Tersoff (force field) predicts that ordered Si0.125Ge0.875 (Pmm2) ([100], [010] shear strain component = +1.5%) (remark: without LO-TO splitting) has a maximum zone-center phonon frequency (no LO-TO splitting) of 424 cm⁻¹. Stillinger-Weber (force field) predicts that Zn2SeTe (P3m1) (+1.5% shear strain between [11-20] and [1-100]) (remark: without LO-TO splitting) has a maximum zone-center phonon frequency (no LO-TO splitting) of 315 cm⁻¹. optB86b-vdW predicts that ordered Sn0.75Si0.25C (P-43m) (remark: without LO-TO splitting) has a maximum zone-center phonon frequency (no LO-TO splitting) of 682 cm⁻¹. PET-OMat-S (machine-learned potential) predicts that WSiC2 (P6_3mc) (remark: without LO-TO splitting) has a maximum zone-center phonon frequency (no LO-TO splitting) of 795 cm⁻¹. SevenNet-l3i5+D3(BJ) (machine-learned potential) predicts that GaAgCs2Cl6 (P-3m1) (ε = +2.4% along [0001], all other strain components zero) (remark: without LO-TO splitting) has a maximum zone-center phonon frequency (no LO-TO splitting) of 257 cm⁻¹. GGA-PBEsol gives ordered Na0.5Li0.5S (P6_3/mmc) (remark: without LO-TO splitting) a maximum zone-center phonon frequency (no LO-TO splitting) of 481 cm⁻¹. PET-OMat-S (machine-learned potential) predicts that MoCSi (I4mm) (-0.8% biaxial strain in the (001) plane) (remark: without LO-TO splitting) has a maximum zone-center phonon frequency (no LO-TO splitting) of 444 cm⁻¹. SevenNet-l3i5 (machine-learned potential) predicts that IrCu2Al (Cmmm) (remark: without LO-TO splitting) has a maximum zone-center phonon frequency (no LO-TO splitting) of 369 cm⁻¹. rVV10 predicts that orthorhombic PdS2 (Pbca) (remark: without LO-TO splitting) has a maximum zone-center phonon frequency (no LO-TO splitting) of 437 cm⁻¹. Measurements on PdS2 (Pbca) find a highest zone-centre phonon of 482 cm⁻¹ (film, 10 nm, polarized Raman). SevenNet-0 (machine-learned potential) predicts that Ti2ZnNiO6 (R3) (remark: without LO-TO splitting) has a maximum zone-center phonon frequency (no LO-TO splitting) of 647 cm⁻¹. MACE-MPA-0+D3(BJ) (machine-learned potential) predicts that SiTeO4 (Cmmm) (remark: without LO-TO splitting) has a maximum zone-center phonon frequency (no LO-TO splitting) of 767 cm⁻¹. GGA-PBEsol predicts that ZnNiSe2 (R-3m) (remark: without LO-TO splitting) has a maximum zone-center phonon frequency (no LO-TO splitting) of 217 cm⁻¹. r²SCAN gives TiNbBa2O6 (P4/mmm) ([100], [001] shear strain component = +6.75%) (remark: without LO-TO splitting) a maximum zone-center phonon frequency (no LO-TO splitting) of 650 cm⁻¹. GGA-PBE gives Ca2NF (P-3m1) (remark: without LO-TO splitting) a maximum zone-center phonon frequency (no LO-TO splitting) of 504 cm⁻¹. PET-OMat-S (machine-learned potential) gives Ti3C2Ta (P63/mmc) (remark: without LO-TO splitting) a maximum zone-center phonon frequency (no LO-TO splitting) of 651 cm⁻¹. GGA-PBEsol gives CGeSi4 (Imm2) (remark: without LO-TO splitting) a maximum zone-center phonon frequency (no LO-TO splitting) of 577 cm⁻¹.